First-principles data

formula  space group  system  theory  remark  result  experiment
Ba3Be2Si2O9  C2  -  r2SCAN  -  enthalpy of formation -3.11 eV atom⁻¹  -
BeSiF6  #44  -  r2SCAN  -  enthalpy of formation -3.33 eV atom⁻¹  -
Pt5Li4O12  #2  -  r2SCAN  -  V/N 11.2 Å3/atom  -
Fe13Zr6Sb  #140  -  r2SCAN  the magnetic order is undecided  largest local moment 2.82 Bohr magnetons; magnetization 1.09 T; absolute value of the spin polarization at EF 8 %; E(lowest non-FM order) − E(FM) 0.0 meV per magnetic atom  -
AgCoF6  P-1  -  r2SCAN+U  -  calculated direct band gap 0.90 eV  -
NiSrH2O  #123  -  r2SCAN  -  crystal density 5.31 g cm⁻³; energy relative to competing phases 75 meV atom⁻¹; cohesive energy (E_coh) 3.96 eV atom⁻¹  -
Ac3YTe6  #11  -  r2SCAN+rVV10  -  calculated E_gap 0.58 eV  -
RuIO6  #148  -  r2SCAN  -  enthalpy of formation -0.44 eV atom⁻¹  -
Ag3Nd2Rb3O6  #148  -  HSE06  4f levels left out  calculated E_gap 3.77 eV  -
CoO  #136  transition: Néel  r2SCAN+U fit to orders  -  mean-field Néel temperature T_N from energy mapping 142 K; Curie–Weiss temperature ΘCW from exchange parameters fitted to magnetic orderings -292 K; magnon band width W_mag (fit to spin configurations) 30 meV  CoO (Fm-3m): Curie-Weiss temperature = -330 K (fcc magnetic ion lattice)
CoLi2F5  #15  -  r2SCAN+U  -  net spin moment 0.00 μB per atom  -
NiCuO2  #152  compare: mixture  PBE  -  equilibrium volume V0 (GGA-PBE) 9.64 Å3/atom; PBE formation energy -0.555 eV atom⁻¹; highest PBE-calculated magnetic moment on any atom 1.14 Bohr magnetons  -
Nb5Eu2O9  #123  -  r2SCAN  the magnetic order is undecided  net spin moment 0.86 μB per atom  -
RhCo6  #148  transition: Curie  PBE force theorem, mean field  -  mean-field Curie temperature from the magnetic force theorem 1518 K  -
CoP2O7  #4  element: Li  derived from the filling of voids (a learned potential's choice of filling)  -  theoretical specific capacity for lithium insertion 112 mAh/g  -
TaKO3  #221  -  PBE  -  enthalpy of formation -2.66 eV atom⁻¹  formation enthalpy = -1408 kJ/mol (perovskite, powder, calorimetry)
Sc4S7O23  #1  -  G0W0 from r2SCAN, before the exciton  -  calculated G0W0 band gap without excitonic effects 6.70 eV  -
ThCCl  #12  -  r2SCAN+rVV10  -  enthalpy of formation -1.49 eV atom⁻¹  -
InAu2LaSi  #107  -  r2SCAN  -  K0 97 GPa  -
BaAg2SiSe4  I-42m  -  HSE06  -  V/N 26.5 Å3/atom  -
Lu2BaF8  #15  -  PBE0  -  calculated E_gap 9.59 eV  -
Al3NiZr3Si2  #189  -  r2SCAN  -  net spin moment 0.00 μB per atom  -
Mn2MgAs2  #164  -  r2SCAN+rVV10  -  enthalpy of formation -0.54 eV atom⁻¹  -
ReLaBa2O6  #87  -  r2SCAN  -  net spin moment 0.00 μB per atom  -
Ga5Rh4Ru  #166  -  r2SCAN  the crystal is unstable  energy change ΔE on giving off solid Ga 0.96 eV atom⁻¹  -
RbCuNiF6  Imma  -  r2SCAN  -  crystal density 4.17 g cm⁻³; energy relative to competing phases -2 meV atom⁻¹; cohesive energy (E_coh) 3.88 eV atom⁻¹; DOS at the Fermi level 0.22 per eV per atom  -
TaNaO3  #204  -  r2SCAN  -  crystal density 7.09 g cm⁻³; cohesive energy (E_coh) 6.41 eV atom⁻¹  TaNaO3 (Pnma): density = 7.127 g/cm³ (single crystal)
Pd2MgLi  #225  -  PBE  -  calculated E_gap 0.00 eV  -
Na2Hg2O3  Imm2  -  r2SCAN  -  V/N 16.6 Å3/atom  -
Al2Ba  #194  -  r2SCAN  -  crystal density 4.04 g cm⁻³; energy relative to competing phases 97 meV atom⁻¹; cohesive energy (E_coh) 3.27 eV atom⁻¹; DOS at the Fermi level 0.47 per eV per atom  -
Ru4Pt5Sb  Cmmm  -  r2SCAN  -  K0 250 GPa  -
CrF4  #148  -  r2SCAN  -  largest local moment 1.57 Bohr magnetons  -